V3Cr3As2 (R32) was studied in r2SCAN, where its magnetization equals 0.11 T and its spin polarisation at the Fermi level equals 3 %.
Within r2SCAN+U, monoclinic Ac2MnNiO6 (C2/m, monoclinic) is found to have a magnetization of 0.48 T.
Within r2SCAN, tetragonal B2Fe2Ta (I4/mmm, tetragonal) is found to have a magnetization of 1.00 T and a spin polarisation at the Fermi level of 13 %.
Y4ZrCu5 (P4/mmm) was studied in r2SCAN, where its magnetization equals 0.038 T and its spin polarisation at the Fermi level equals 11 %.
Within r2SCAN, cubic EuF6Ti (Fm-3m, cubic) is found to have a magnetization of 0.53 T.
tetragonal AlMn2V (P4/mmm, tetragonal) was studied in r2SCAN, where its magnetization equals 0.88 T and its spin polarisation at the Fermi level equals 21 %. When AlMn2V (full Heusler, Fm-3m) is measured, the saturation moment per atom is 0.485 μB (5 K, magnetisation).
Within r2SCAN, tetragonal AlCo6Ge (P4/mmm, tetragonal) is found to have a magnetization of 1.18 T and a spin polarisation at the Fermi level of -34 %.
tetragonal IrLa4 (I41/amd, tetragonal) was studied in r2SCAN, where its magnetization equals 0.052 T and its spin polarisation at the Fermi level equals 15 %.